Computed values

With r2SCAN meta-GGA, we obtain for LiCu2O3 (I-4m2) a mean atomic volume of 10.1 Å³/atom.

With r2SCAN meta-GGA, we obtain for orthorhombic NbAlNa2O5 (Ima2) a density of 3.76 g cm⁻³, an energy relative to the most stable decomposition products of 19 meV per atom and a cohesive energy of 5.69 eV/atom.

Calculations on orthorhombic V2O5 (Ama2) with G₀W₀@r2SCAN, with spin-orbit coupling where it matters, at 300 K yield a G0W0 electron density-of-states effective mass of 1.10 mₑ.

With rev-vdW-DF2, we obtain for Hf2CS2 (P-3m1) a theoretical energy band gap of 0.00 eV.

Calculations on Ba2Ni2Cu (P-3m1) (spin-orbit: if heavy) with isotropic Eliashberg theory in r2SCAN yield a r2SCAN superconducting transition temperature from isotropic Eliashberg theory including any spin-orbit correction of 0.0 K.

Calculations on tetragonal BeH2 (I-42d) (temperature: 300) with Boltzmann equation in r2SCAN yield a Tr(κ_L)/3 (r2SCAN, T = 300 K) of 22.6 W m-1 K-1, a lattice thermal conductivity along the least conductive direction at 300 K (BTE, r2SCAN) of 20.89 W m-1 K-1, a κ_L anisotropy (max/min) at 300 K from the r²SCAN phonon BTE of 1.13, a mean fractional phonon linewidth at T = 300 K from r²SCAN Boltzmann transport calculations of 3.13 % and an off-diagonal fraction κ_OD/κ_L at 300 K (BTE, r2SCAN) of 1.88 %.

Calculations on tetragonal SnCs2I2Cl4 (I4/mmm) with HSEsol yield a mean atomic volume of 35.3 Å³/atom.

With r2SCAN+rVV10, we obtain for orthorhombic VCu2KTe4 (Ama2) a G-modulus of 10 GPa and a Young's modulus of 26 GPa.

With r2SCAN+U, we obtain for rhombohedral MnSiB2O6 (R-3) a net spin moment of 0.00 μ_B/atom.

Calculations on the (210) face of cubic NiScLiSi (F-43m) (ISPIN = 1) with r2SCAN meta-GGA yield an E_vac − E_F of 3.23 eV.

Calculations on CuZn2GaTe4 (I-4) with r2SCAN meta-GGA yield a density of 5.75 g cm⁻³, an energy relative to the most stable decomposition products of 6 meV per atom and a cohesive energy of 2.79 eV/atom.

With Boltzmann equation in r2SCAN, we obtain for orthorhombic Sc2O3 (Pbcn) (temperature: 300) a Tr(κ_L)/3 (r2SCAN, T = 300 K) of 9.4 W m-1 K-1, a lattice thermal conductivity along the least conductive direction at 300 K (BTE, r2SCAN) of 8.96 W m-1 K-1, a κ_L anisotropy (max/min) at 300 K from the r²SCAN phonon BTE of 1.12, a mean fractional phonon linewidth at T = 300 K from r²SCAN Boltzmann transport calculations of 1.89 % and an off-diagonal fraction κ_OD/κ_L at 300 K (BTE, r2SCAN) of 8.05 %. As measured, Sc2O3 (Ia-3) has a thermal conductivity of 18 W/(m K) (295 K).

Calculations on Ce2CdN2Se2 (P42/nmc) with HSE06 hybrid DFT yield a theoretical direct band gap of 1.91 eV.

Calculations on K2NiF4-type MnSr2O4 with r2SCAN+U yield a lowest optical phonon frequency at Γ of 132 1/cm.

Calculations on LiNi4H5 (I4/m) (spin-orbit: if heavy) with linear response in r2SCAN yield a total EPC strength of 0.47.

With Boltzmann equation in r2SCAN+rVV10, we obtain for monoclinic BiSbTe3 (P21/m) (temperature: 300) a BTE-calculated mean phonon thermal conductivity κ_ph at 300 K using the r²SCAN functional of 1.33 W m-1 K-1, a lattice thermal conductivity along the least conductive direction at 300 K (BTE, r2SCAN) of 0.52 W m-1 K-1, a κ_L anisotropy (max/min) at 300 K from the r²SCAN phonon BTE of 3.55, a mean fractional phonon linewidth at T = 300 K from r²SCAN Boltzmann transport calculations of 2.73 % and an off-diagonal fraction κ_OD/κ_L at 300 K (BTE, r2SCAN) of 9.45 %. Measurements on BiSbTe3 (R-3m) find a thermal conductivity of 1 W/(m K) (lattice part, p-type).